Simulation summary

| Formula | Space group | Case | Theory | Remark | Result | measured |
|---|---|---|---|---|---|---|
| NaGaGeO4 | No. 82 | - | PBEsol+D3(BJ) | doubtful: it relaxed to a cell whose proportions differ from the given one's by over 8% | conduction-band effective mass 0.39 m_0 | - |
| FeCo4Pt | F-43m | on the lattice of NbCo4Pt | GGA-PBEsol | - | average nearest-neighbor distance 2.472 Å; average nearest-neighbor distance at the 16-coordinate Fe site 2.772 Å | - |
| ScCoC | No. 131 | without spin polarization | LDA | doubtful: it includes the strain energy of another functional's geometry | energy relative to the ferromagnetically initialized state -1.31 meV per Co atom | - |
| AuBSe2 | No. 122 | - | GGA-PBEsol | doubtful | hole effective mass m_h* harmonically averaged over directions 0.207 m_0 | - |
| Mg4HgPbSe4Te2 | No. 8 | - | DD-RSH-CAM | - | calculated energy band gap 1.97 eV | - |
| C6F15P | No. 148 | pressure: 4.5 GPa | HSE06+D3 | - | unit-cell edge length a 12.77 Å; unit-cell parameter c 9.869 Å; mass per unit volume 2.775 g/cm3; average nearest-neighbor distance 1.361 Å; minimum first-shell distance around C 1.324 Å; maximum first-shell bond length around carbon 1.352 Å | C6F15P (R-3) at ambient pressure: a = 13.459, c = 10.811 Å (100 K, diffraction) |
| AlV3C2N2 | No. 187 | - | PET-OMat-S (machine-learned potential) | - | formation energy from the elements -0.56 eV atom⁻¹ | - |
| Co2IrAl4 | R-3m | on the lattice of Co2NiAl4 | r²SCAN | - | average nearest-neighbor distance 2.383 Å; average nearest-neighbor distance at the 14-coordinate Ir site 2.628 Å | - |
| Mg2Sc2Pd3Pt9 | No. 42 | - | GGA-PBEsol | - | formation energy from the elements -0.78 eV atom⁻¹ | - |
| Zn4SnS5 | No. 166 | - | MACE-MPA-0 (machine-learned potential) | without LO-TO splitting | top zone-centre optical mode 273 1/cm | - |
| Hg7In | No. 225 | - | rVV10 | - | calculated energy band gap 0.00 eV | - |
| KBaAs | No. 189 | - | PET-OMat-S (machine-learned potential) | - | softest optical mode frequency at q = 0 (negative if unstable) 41.73 1/cm | - |
| CuIn4 | No. 88 | - | PET-OMat-S (machine-learned potential) | - | formation energy from the elements 0.03 eV atom⁻¹ | - |
| Au2AlGaSe4 | No. 23 | - | BEEF-vdW | doubtful: it relaxed to a cell whose proportions differ from the given one's by over 8% | formation energy from the elements -0.51 eV atom⁻¹ | - |
| HfTaF6 | No. 225 | using the HfVF6 cell parameters | PET-OMat-S (machine-learned potential) | - | stiffness matrix element C11 264.1 GPa; stiffness matrix element C12 19.50 GPa; stiffness matrix element C44 -24.20 GPa | - |
| Ge7S2SeTe4 | No. 160 | - | GGA-PBEsol | - | mean atomic volume 23.5 Å^3/atom | - |